First-principles data

[r2SCAN meta-GGA] Rb₂WO₄ (C2/m, No. 12): atomic volume = 20.4 Å³ per atom [expt.: volume = 20.38 Å³/atom (diffraction)]
[r2SCAN meta-GGA] PdPtHgPb (Cmcm, No. 63): density = 15.04 g/cm3, cohesive energy per atom = 3.47 eV per atom, DOS at EF = 0.323 per eV per atom